Zr₅HfN₆ [Pmmm, orthorhombic], carbon substituting for nitrogen (C_N) (site 4 of 4), 1 in 12
functional: DFT-PBE
remark: doubtful: it includes the strain energy of another functional's geometry
energy of substitution: 1.4 eV

Pb3Si2GeCl18 [R32]
functional: MACE-MPA-0+D3(BJ) (machine-learned potential)
remark: doubtful: the cell and its end members may not have kept one structure
energy of mixing ΔE_mix (reference states: PbGeCl₆ and PbSiCl₆, both in space group P312): -3.862 meV per atom

(001) SnNiCu₂ surface [Cmcm, orthorhombic], 6.5 Å film
functional: MACE-MPA-0 (machine-learned potential)
surface formation energy: 1.0 J/m^2

Sr3GaN3 [P63/m]
functional: PBE+D3(BJ)
volume: 19 A^3/atom
experiment: volume = 19.25 Å³/atom (235 K, diffraction)

AlNbO4 [Cmmm], As substituting for O (next to 1 Al and 2 Nb), 1 in 16
functional: DFT (LDA)
total magnetization of the cell: 0.998 μB
maximum site-projected spin moment: 0.246 μB

MnCdCl₄ [C2/m, monoclinic], 2D form, 2 layers
functional: DFT-r2SCAN
magnetization M: 0.8 μ_B/atom

ZrHf₃CN₃ [R3m, rhombohedral], neutral hafnium-site vacancy (V_Hf) (site 2 of 3), 32-atom cell
functional: DFT-PBE
D(E) averaged from about 0.4 eV below to about 0.4 eV above EF: 0.227 states/eV per atom

(100) ZnCl₂ surface [Pna2₁, orthorhombic], 9.6 Å film
functional: HSE06@PBE
calculated band gap: 4.8 eV

SnGe₂SiO₈ [Pmmm, orthorhombic]
functional: MACE-MPA-0+D3(BJ) (machine-learned potential)
VRH shear modulus G: 122.5 GPa
VRH Young's modulus: 309.8 GPa
largest normal-mode wavenumber at the simulation cell's Brillouin-zone center: 875.2 cm^-1
Poisson's ratio νH in the Hill approximation: 0.265
vL (polycrystal): 8.062 km s⁻¹
polycrystalline transverse sound velocity: 4.561 km s⁻¹

ZrSrB₄C₄ [P4/m, tetragonal]
functional: DFT-PBEsol
a-axis lattice constant: 5.350 Å
lattice parameter c: 3.492 Å

Si₂CGe [Pm, monoclinic]
functional: GFN1-xTB (tight binding)
D(E) averaged from about 0.4 eV below to about 0.4 eV above EF: 0.083 states/eV per atom

(100) orthorhombic MgGeN₂ surface [Pna2₁, orthorhombic], 13.7 Å film
functional: HSE06@PBE
ionization potential (IP): 5.7 eV

PbSi2Ge3 [Cm]
functional: DFT-PBEsol
D(E) averaged from about 0.4 eV below to about 0.4 eV above EF: 0.104 states/eV per atom

TaSiC₂ [P3m1, trigonal], neutral carbon self-interstitial (Cᵢ), 36-atom cell
functional: DFT-PBE
D(E) averaged from about 0.4 eV below to about 0.4 eV above EF: 0.307 states/eV per atom

Nb₂CP MAX phase, neutral phosphorus-site vacancy (V_P), 32-atom cell
functional: optB88-vdW
D(E) averaged from about 0.4 eV below to about 0.4 eV above EF: 0.384 states/eV per atom

wurtzite ZnS [P63mc], (11-20) surface, 9.5 Å film
functional: DFT (LDA)
conduction band minimum below the vacuum level: 3.8 eV
experiment: ZnS (cubic, F-43m): electron affinity = 3.9 eV (298 K)

(112̄0) wurtzite AlSb surface [P6₃mc, hexagonal], 13.0 Å film
functional: rSCAN
ionization potential (IP): 5.2 eV
experiment: AlSb (phase not stated): ionisation energy = 5.22 eV (photothreshold)

InAl₅TeSe₃S₂, 2D form
functional: DFT (LDA)
remark: doubtful
ionization potential (IP): 5.7 eV

shcherbinaite (V₂O₅), neutral vanadium-site vacancy (v_V), 28-atom cell
functional: DFT-PBEsol
average nearest-neighbor outward relaxation at the defect site: -0.254 Å
maximum host-atom displacement: 1.631 Å

(110) cubic BAs surface, 13.5 Å film
functional: PBE+D3(BJ)
conduction band minimum below the vacuum level: 4.8 eV

(112̄0) Pb₂SeTe surface [R3̄m, rhombohedral], 4.4 Å film
functional: HSE03
calculated band gap: 1.7 eV
experiment: bulk PbSe0.5Te0.5 (alloy, Fm-3m): band gap = 0.3 eV (300 K, optical gap)

V4Fe4Bi3Sb [P-43m]
functional: DFT-r2SCAN
crystal density: 9.725 g/cm³
mean NN distance: 2.524 Å
a-axis lattice constant: 5.856 Å
average distance from Sb to its 4 nearest neighbors: 2.500 Å
average distance from Bi to its 4 nearest neighbors: 2.547 Å

(112̄0) AlGaP₂ surface [R3m, rhombohedral], 9.6 Å film
functional: PW91
conduction band minimum below the vacuum level: 4.6 eV

Fe₂O₃ [R3̄c, rhombohedral]
functional: DFT-PBEsol
a-axis lattice constant: 4.700 Å
lattice parameter c: 13.21 Å
crystal density: 6.295 g/cm³
mean NN distance: 1.869 Å
minimum atomic pair distance r_min: 1.869 Å
experiment: Fe2O3 (hematite, R-3c): density = 5.2 g/cm³ (298 K)